DFT results

compound; symmetry; system; theory; remark; result; measured
monoclinic Ag2HgS2 (silver mercury sulfide); P2_1/c; -; DFT (r2SCAN); -; "ρ_calc 6.66 g/cc; energy relative to competing phases 30 meV per atom; cohesive energy per atom 2.56 eV/atom"; density = 7.85 g/cm³ (imiterite)
spherocobaltite (CoCO3); -; -; DFT (r2SCAN); -; "ρ_calc 4.27 g/cc; energy relative to competing phases -64 meV per atom; cohesive energy per atom 5.56 eV/atom"; density = 4.2159 g/cm³ (cobalticalcite, X-ray)
tetragonal Fe2Sr3O5Cl2; I4/mmm; -; r²SCAN linear response, Monte Carlo; -; AFM transition temperature T_N from linear-response Jij 546 K; Néel temperature = 590 K (by neutron diffraction, on a powder)
monoclinic NaMn3O6 (sodium manganese oxide); C2/m; -; r²SCAN+U; -; atomic volume 12.4 A^3/atom; -
monoclinic Li8Hg3S7 (lithium mercury sulfide); C2/m; -; DFT (r2SCAN); -; theoretical band gap Eg 1.99 eV; -
MnRhPdSn; F-43m; -; DFT (r2SCAN); -; "ρ_calc 10.07 g/cc; energy relative to competing phases 46 meV per atom; cohesive energy per atom 4.52 eV/atom; total DOS at the Fermi energy 0.59 per eV per atom"; -
hexagonal TlInThF6 (thallium indium thorium fluoride); P-6; -; hybrid DFT (HSE06); -; "theoretical smallest direct band-gap energy Eg,dir 3.44 eV; ρ_calc 6.86 g/cc; energy relative to competing phases 60 meV per atom"; -
monoclinic RbTlPbS2 (rubidium thallium lead sulfide); P2_1/m; -; r²SCAN+rVV10; -; "ρ_calc 6.00 g/cc; cohesive energy per atom 3.30 eV/atom"; -
orthorhombic AgSeO3; Pnma; -; DFT (r2SCAN); -; net magnetic moment μ 0.20 Bohr magnetons per atom; -
tetragonal Au2In3Sb (gold indium antimonide); I-42d; -; DFT (r2SCAN); -; "ρ_calc 9.38 g/cc; energy relative to competing phases 255 meV per atom; cohesive energy per atom 2.77 eV/atom; total DOS at the Fermi energy 0.37 per eV per atom"; -
tetragonal KAuBr3 (potassium gold bromide); I4/mmm; -; hybrid DFT (HSE06); -; theoretical smallest direct band-gap energy Eg,dir 0.54 eV; -
hexagonal ScHCl2; P6_3/mmc; -; G0W0 from r²SCAN, before the exciton; -; theoretical G0W0 band gap without excitonic effects 5.07 eV; -
AlN; Fm-3m; -; DFT (r2SCAN); -; "ρ_calc 4.14 g/cc; energy relative to competing phases 168 meV per atom; cohesive energy per atom 5.65 eV/atom"; "AlN (P63mc): cohesive energy = 267 kcal/mol; AlN (wurtzite, P63mc): density = 3230 kg/m³ (300 K)"
Sr2YTaO6; I4/m; -; DFT (r2SCAN); -; net magnetic moment μ 0.00 Bohr magnetons per atom; -
orthorhombic TaKB2O6; Pmn2_1; -; DFT (r2SCAN); -; "ρ_calc 4.16 g/cc; energy relative to competing phases 9 meV per atom; cohesive energy per atom 6.59 eV/atom"; -
PrFe2Si2; I4/mmm; compare: elements; DFT (PBEsol); 4f levels left out; PBEsol band gap 0.00 eV; -